DFT results

InZr2N [P63/mmc], +1.5% [0001] uniaxial strain / DFT-HSE06 / cell volume per atom: 17.4 Å³/atom
hexagonal MoTe2, -1% [0001] uniaxial strain / PBEsol+DMFT / max. long-lived d moment (PM state): 0.043 Bohr magnetons / maximum instantaneous local moment of a d shell: 1.787 Bohr magnetons
Ir2RhTa [P4/mmm] / DFT-PBEsol / compression modulus: 335 GPa
W4SeTe7 [Cm], +1.6% [001] uniaxial strain / rVV10 / energy relative to the unstrained structure: 2.370 meV atom⁻¹ / uniaxial normal stress (compression negative): 1.801 GPa
Al5PtRu4 [P4/mmm] / optB88-vdW / cell volume per atom: 13.7 Å³/atom
Ga2AsSb [P3m1], +1.2% [11-20] uniaxial strain / r2SCAN+D3(BJ) / energy relative to the unstrained structure: 0.995 meV atom⁻¹ / uniaxial normal stress (compression negative): 1.052 GPa
Nb5Pt [Cmmm] / DFT-PBEsol / lowest zone-center optical phonon frequency (negative if imaginary): 95.53 cm⁻¹
Ga3AlTe6 [P1] / DFT-PBEsol / CBM effective mass: 0.18 m0
WNb3 [Pm-3n], applied [001]–[110] shear of +1.12% / DFT-HSE06 / calculated E_gap: 0.00 eV
Ga3CuAs2Se2 [P-4m2] / N12-SX / calculated lowest direct band-gap energy E_dir: 1.018 eV
orthorhombic Cu2GeSe3 [Imm2] / HSE12s+SOC / cell volume per atom: 22.0 Å³/atom; vs measured: Cu2GeSe3 (Cc): volume = 21.48 Å³/atom (293 K, diffraction)
Zn4CaS4Se [R3m] / DFT-r2SCAN (remark: without LO-TO splitting) / highest optical phonon frequency at Γ: 376 cm⁻¹